Calculated properties

crystal & space group & theory & volume [Å³/atom] & experimental value \\
\hline
Sr$_2$ScO$_2$(AsO$_4$) & Cmc2$_1$ & r2SCAN & 15.0 & - \\
UCoC$_2$ & P4/nmm & r2SCAN & 11.0 & - \\
AgSbS$_2$ (silver antimony disulfide) & Fd-3m & r2SCAN+rVV10 & 21.0 & AgSbS2 (C2/c): volume 23.17 Å³/atom (diffraction) \\
LuAgBi$_2$ & P4/nmm & r2SCAN & 25.7 & - \\
NaAlSnSe$_4$ & I-4 & r2SCAN+rVV10 & 28.7 & - \\
Li$_4$AgB$_2$ & P-3m1 & r2SCAN+rVV10 & 14.2 & - \\
LiBH$_4$ (lithium tetrahydridoborate) & Ama2 & r2SCAN & 8.3 & - \\
Ba$_3$(BO$_3$)(PO$_4$) & P6$_3$mc & r2SCAN & 16.2 & - \\
BaCaP & Pnma & r2SCAN & 29.8 & - \\
LiMg$_2$AlS$_4$ & I-4 & r2SCAN & 21.2 & - \\
CaSc$_2$O$_4$ (calcium scandium oxide) & Fd-3m & HSE06 & 13.3 & CaSc2O4 (Pnma): volume 12.20 Å³/atom (diffraction) \\
ScInTe$_2$ & R-3m & r2SCAN+rVV10 & 30.1 & - \\